DFT results

According to DD-RSH-CAM+SOC, barium-site strontium (site 1 of 3) in In₄Ba₅S₇Te₄ (space group #44) (dopant: Sr, 10%) has a theoretical widest gap near the Fermi level of 2.317 eV and a theoretical gap between filled and empty levels of 2.317 eV. In the lab, undoped In4Ba5S7Te4 (Imm2) shows a band gap of 2.13 eV (optical absorption edge).
At the r2SCAN+rVV10 level, Fe₄Mn₃ (space group #146) (remark: doubtful: the cells may be in different spin or electronic states, so their differences needn't come from the stated change) shows a density of states within about 0.4 eV of the Fermi level of 0.935 states/eV per atom, a spin polarisation near the Fermi level of 44.59 % and a largest spin moment on one atom of 2.554 μB.
According to rVV10, PtPd2Te3Se3 (space group R3) has an elastic constant C33 of 66.74 GPa, an elastic constant C44 of 20.31 GPa and a Poisson's ratio (Hill average) of 0.319.
According to MS-PBEl, Sb₈Se₃ (space group #12) has a density of states within about 0.4 eV of the Fermi level of 0.172 states/eV per atom.
At the MACE-MPA-0 (machine-learned potential) level, Zn₂AuEuGe (space group #42) shows a shear modulus (Hill average) of 23.88 GPa, a Young's modulus (Hill average) of 64.03 GPa, an elastic constant C11 of 90.05 GPa, an elastic constant C12 of 40.11 GPa, an elastic constant C13 of 62.63 GPa and an elastic constant C33 of 108.6 GPa.
At the MGGAC level, a (100)-oriented slab of Au₅Ni (t_film ≈ 13 Å, surface ∥ parent {100}_tet, Ag replacing the outermost Au) shows a work function of 4.3 eV.
According to rev-vdW-DF2, Tl₄Ca₄S₄BrCl₃ (space group #160) has a mean electron effective mass of 1.24 electron masses.
According to SevenNet-l3i5 (machine-learned potential), ZrV2 (space group P63/mmc) has a formation energy of 0.0 eV per atom.
According to r2SCAN+SOC, AlZnRhIr(110) surface (space group #216) (film thickness 4.2 Å) has a surface energy of 2.2 J/m².
According to HSE06 hybrid DFT, orthorhombic VGdO₃(001) surface (film thickness 10.5 Å) (remark: not the ground state; doubtful: it includes the strain energy of another functional's geometry) has a surface energy of 1.4 J/m².
According to GGA-PBEsol, BaGa2Si2 (space group Cmcm) has an elastic Debye temperature of 309.6 K.
According to B1WC, molybdenum-site palladium in powellite (MoCaO₄) (site fraction 1/4) has a theoretical gap between filled and empty levels of 2.135 eV.
According to GGA-PBEsol, Y₅Ge₃ (space group #193) has a density of states within about 0.4 eV of the Fermi level of 0.644 states/eV per atom.
According to r2SCAN meta-GGA, Th₂N₂Se(112̄0) surface (space group #164) (film thickness 6.0 Å) has a surface energy of 1.2 J/m².
At the DFT-LDA level, La2YScO6 (space group R3) shows a theoretical band gap of 4.0 eV.
At the r2SCAN meta-GGA level, a neutral Ga-on-Sb antisite in Ca4GaSb (space group P4/mmm) (24-atom cell) shows a mean outward shift of the defect site's first shell of neighbours of -0.131 Å and a largest shift of a host atom of 0.132 Å.
According to GGA-PBEsol, tantalum-site gallium in alpha-Ta₂C (site fraction 1/18) has a substitution energy of 2.7 eV.
According to HSE06 hybrid DFT, the (110) surface of TiAgZnIn (space group P4mm) (6.3 Å film) (remark: doubtful: it includes the strain energy of another functional's geometry) has a surface energy of 1.2 J/m².
At the r2SCAN meta-GGA level, ZnHf2O5 (space group Cmcm) shows a mean electron effective mass of 0.49 electron masses.
According to SevenNet-0 (machine-learned potential), Zr₂Sc₂SeS₅ (space group #6) has a volume of 23 Å³ per atom.
At the GGA-PBEsol level, Fe₂RuBa₃O₉ (space group #164) shows a volume of 12 Å³ per atom.
According to DFT-LDA, Ni₂Nb(001) surface (space group #139) (film thickness 11.7 Å) (remark: doubtful: the average over energy may be far from the value at the Fermi level itself, and can even change the other way) has a density of states within about 0.2 eV of the Fermi level of 0.840 states/eV per atom.
At the r2SCAN+rVV10 level, the (101) surface of Nb2Co (space group I4/mcm) (9.6 Å film) shows a theoretical band gap of 0.0 eV.
According to WC, strontium-site lanthanum in SrO₂ (space group #63) (site fraction 1/12) has a net spin moment of the cell of 1 μB and a largest spin moment on one atom of 0.348 μB.